GW (G0W0 from PBE) predicts that Sc4N2Te3 (space group Pnma) has a calculated electronic band gap of 2.05 eV.
MACE-MPA-0 (machine-learned potential) predicts that Co8InSiAl6 (space group Fmmm) has a ΔHf of -0.46 eV per atom.
In experiments on CS2 (Cmce) at ambient pressure, the highest zone-centre phonon is 1530 cm⁻¹ (ATR infrared). r²SCAN+D3(BJ) predicts that CS2 (space group P42/mnm) (at 3 GPa) (remark: without LO-TO splitting) has a highest optical phonon frequency at Γ of 1544 cm-1.
HSE12s predicts that PbS2Se2Zn3 (space group Pmm2, no. 25) has a wavenumber of the lowest-lying optical phonon at the Brillouin zone centre (negative if imaginary) of 11.63 cm-1.
DFT-PBEsol gives CaF6In (space group Fm-3m, no. 225) ((001) plane strained biaxially by -1.5%) an elastic strain energy of 4.113 meV/atom and a mean biaxial stress (tension positive) of -2.227 GPa.
SevenNet-0+D3(BJ) (machine-learned potential) gives HfNaNbO6Sr (space group F-43m, no. 216) a cell volume per atom of 13.4 Å³ per atom.
DFT (LDA) predicts that Mn6O (space group P-31m) (-0.75% uniaxial strain along [11-20]) has an electronic DOS in a window of about ±0.2 eV centered on the Fermi energy of 1.141 states/eV per atom.
AM05 predicts that TiMnAs (space group P-62m) (spins up-up-down) has a cell volume per atom of 13.4 Å³ per atom.
DFT-r2SCAN predicts that CuAg (space group P21/m) has a polycrystalline transverse sound velocity of 1.565 km/s and a Debye temperature from elastic wave velocities of 216.9 K.
HSE06+D3 gives Al2TeS4 (space group C2/m) (+1.5% shear strain between [010] and [100]) an electron effective mass m* of 0.42 m₀.
HSE03 gives ordered Nb3Al0.5Ga0.5 (space group Pm-3, no. 200) (in the Nb6AlSn lattice) a calculated electronic band gap of 0.00 eV.
DD-PBE0 gives LuO9Sc2Y3 (space group P3m1, no. 156) a calculated direct band gap of 5.952 eV.
When unstrained O2Ti (anatase, I41/amd) is measured, the hole mass is 0.8 m_e (298 K). DFT-r2SCAN gives anatase O2Ti (space group I41/amd, no. 141) (sheared by +1.5% between the [001] and [110] axes) (remark: doubtful) a hole effective mass (harmonic mean over directions) of 1.473 m₀.
MACE-MPA-0 (machine-learned potential) predicts that VMnFeIn (space group F-43m) has a compression modulus of 122 GPa.
r²SCANh predicts that ordered AlP0.2Sb0.8 (space group I-4, no. 82) (1.5 GPa) has a calculated direct band gap of 2.250 eV.
LDA+SOC predicts that Sr2Cu2SnGe3 (space group Amm2) has a calculated electronic band gap of 0.00 eV.
DFT-HSE06 gives HfO6PtSr2 (space group C2/m, no. 12) (20 GPa) a unit cell dimension a of 9.514 angstrom, a b-axis length of 5.454 angstrom, a lattice parameter c of 5.576 angstrom, a mass per unit volume of 9.112 g/cm^3, a ⟨dNN⟩ of 2.048 angstrom and a smallest first-neighbour distance of strontium of 2.428 angstrom.
SevenNet-l3i5 (machine-learned potential) predicts that Br6Na2Ta (space group Fm-3m, no. 225) has a cell volume per atom of 31.7 Å³ per atom.
DFT-HSE06 gives HgPb4S5 (space group I4/mmm, no. 139) a calculated electronic band gap of 0.61 eV.
mBJ predicts that Ca3O6W (space group Fm-3m, no. 225) (remark: doubtful) has an electron effective mass m* of 1.17 m₀.
DFT-PBEsol predicts that FeGa2Ir3 (space group P4/mmm, no. 123) ((110) plane strained biaxially by -1%) has a (110) out-of-plane strain of 0.948 %.
WC predicts that MgRh3Y3Zn2 (space group Amm2, no. 38) has an electronic DOS in a window of about ±0.2 eV centered on the Fermi energy of 0.531 states/eV per atom.
DFT-r2SCAN gives BiSbU (space group P4/nmm, no. 129) ((001) plane strained biaxially by +2.4%) a calculated electronic band gap of 0.00 eV.
DFT-HSE06 predicts that AlCo2Mo2 (space group Immm, no. 71) has an electronic DOS in a window of about ±0.2 eV centered on the Fermi energy of 0.550 states/eV per atom.